Zr6CuAu2(001) slab (Fmmm, orthorhombic) by r²SCAN => work function 4.40 eV
LiBaBO3 (P2_13, cubic) by r²SCAN => volume 13.3 Å³ per atom [observed: LiBaBO3 (P21/c): volume = 12.03 Å³/atom (diffraction)]
Ag12TcAs3Se16(001) slab (Cm, monoclinic) by r2SCAN+rVV10 (remark: perhaps lowered by a distortion) => surface energy 0.36 J/m²
TaPt (P4/mmm) by r²SCAN => net magnetic moment 0.00 μB per atom
FeVO3 (R-3, rhombohedral) by r2SCAN+U => largest atomic moment 3.87 μB, magnetisation 0.69 T, lead of parallel spins over the best other order -181.7 meV per magnetic atom [observed: FeVO3 (phase not stated): saturation moment per atom = 0.03 μB (4.2 K, at 11 kG, weak net moment, vibrating coil magnetometer)]
GaHfO3 (P-31m), (10-11) surface by r²SCAN => surface energy 0.91 J/m²
ScNi2B2C (scandium nickel borocarbide) (I4/mmm, tetragonal) by r²SCAN => theoretical band gap 0.00 eV [observed: band gap = 0 eV (a metal, no gap)]
Ru7RhGe12 (P-4) by r²SCAN => density 9.11 g/cm³, energy above competing phases 36 meV/atom, cohesive energy 5.11 eV/atom, states at Fermi level 0.37 per eV per atom
FeSi-type RuGe by r²SCAN => volume 14.3 Å³ per atom
Sm2Ni2In (Cmmm) by r²SCAN => volume 21.2 Å³ per atom
SnMoO4 (P213) by r²SCAN => formation energy -1.89 eV per atom
Zr2InB3 (P-3m1) by r²SCAN => volume 13.5 Å³ per atom